Formula & Space group & Case & Method & Remark & Result & experiment \\
\hline
thiospinel iron thioindate & - & +3.6% [001] uniaxial strain, lateral dimensions fixed & GGA-PBEsol & - & average distance from each atom to its closest neighbor 2.406 angstrom; shortest Fe nearest-neighbour distance 2.317 angstrom; longest Fe–neighbour distance in the first coordination sphere 2.317 angstrom & - \\
Sn$_6$SSe$_5$ & P2/m & - & SevenNet-l3i5 (machine-learned potential) & without LO-TO splitting & highest-frequency Γ mode without LO–TO splitting 176 1/cm & - \\
wurtzite magnesium telluride & - & under biaxial strain of +1.5% in the (0001) plane & GGA-PBEsol & - & orientationally averaged effective hole mass (harmonic average) 0.386 m_e & - \\
Li16Nb2N8O & R-3 & +1.5% biaxial strain in the (11-20) plane & GGA-PBE & - & strain component in the direction normal to (11$\bar{2}$0) -0.851 % & - \\
RuOs & Cmmm & in the unit cell of RuFe & WC & - & mean density of states in a window of roughly ±0.2 eV centred on E$_F$ 1.559 states/eV per atom; ⟨v$_F$⟩ 3.974 10⁵ m/s; largest atomic spin magnetic moment 0.000 μ_B & - \\
HfTi2CN2 & I4mm & - & GGA-PBE & - & bulk resistivity × MFP, c direction 20.37 10⁻¹⁶ Ω m² & - \\
CaMgZnN$_2$ & P2/c & - & GGA-PBE & - & lowest ω$_{opt}$(Γ) (< 0 if imaginary) 91.12 1/cm & - \\
MoSTe & Pm & - & r²SCAN & - & theoretical smallest direct gap 0.697 eV & - \\
Ag$_2$KInF$_6$ & Fm$\bar{3}$m & - & PET-MAD-S 1.6 (machine-learned potential) & - & ΔH$_f$ -2.01 eV/atom & - \\
TlInSSe & R3m & - & GGA-PBE & - & orientationally averaged effective hole mass (harmonic average) 0.196 m_e; G$_{Hill}$ 20.83 GPa; E$_{VRH}$ 53.74 GPa; stiffness matrix element C11 72.40 GPa; stiffness matrix element C12 30.17 GPa & - \\
LiZn$_2$InTe$_4$ & I$\bar{4}$2m & under 0.5 GPa & GGA-PBE & - & orientationally averaged effective hole mass (harmonic average) 0.265 m_e & - \\
CrBr2 & P-1 & +1% biaxial strain in the (001) plane & vdW-DF-cx+U & - & magnetic moment 0.00 Bohr magnetons per atom & - \\
FeCo$_7$ & Cmm2 & uniaxially strained by -2% along [010] & GGA-PBE & - & a 5.013 angstrom; unit-cell parameter b 7.968 angstrom; lattice parameter c 4.333 angstrom; ρ$_{calc}$ 8.989 g/cc; average distance from each atom to its closest neighbor 2.447 angstrom; shortest Co nearest-neighbour distance 2.437 angstrom & - \\
CaCl$_2$ (calcium chloride) & R$\bar{3}$m & in the unit cell of CdCl$_2$ & r²SCAN+D3(BJ)-ATM & - & average electron effective mass 0.78 m_e & - \\
LaYAl2O6 & I-42m & -1.5% uniaxial strain along [001] & GGA-PBEsol & - & strain energy 2.336 meV per atom; uniaxial stress σ (positive in tension) -4.775 GPa & - \\
BeZn$_2$S$_2$Se & P3m1 & - & GGA-PBEsol & - & ΔH$_f$ -0.77 eV/atom & - \\
PdNi3Ge2Si2 & Pm & - & TPSS & doubtful: it includes the strain energy of another functional's geometry & ΔH$_f$ -0.40 eV/atom & - \\
CdZnTe$_2$ & P$\bar{4}$m2 & - & PET-OMat-S (machine-learned potential) & - & mean atomic volume 32.8 Å^3/atom & - \\
Hg$_3$Zn$_3$S$_5$Se & P3m1 & under biaxial strain of +1% in the (0001) plane & HSE & - & theoretical bandgap 0.66 eV & - \\
trigonal NiPtCoSi6 & #156 & - & MACE-MPA-0 (machine-learned potential) & - & ΔH$_f$ -0.41 eV/atom & - \\
L12 ScGa$_3$ & - & - & r²SCAN & - & mean atomic volume 17.0 Å^3/atom & volume 17.17 Å³/atom (diffraction) \\
NbSi$_5$C$_3$Ge$_3$ & P3m1 & - & GGA-PBEsol & - & mean density of states in a window of roughly ±0.4 eV centred on E$_F$ 0.297 states/eV per atom & - \\
GeSi$_4$C$_5$ & I$\bar{4}$m2 & under biaxial strain of +0.8% in the (001) plane & GFN1-xTB (tight binding) & doubtful & orientationally averaged effective hole mass (harmonic average) 0.684 m_e & - \\
Mg3Zn5O8 & Pm & - & vdW-DF2 & - & total energy with respect to the C2-ordered phase 1.185 meV per atom & - \\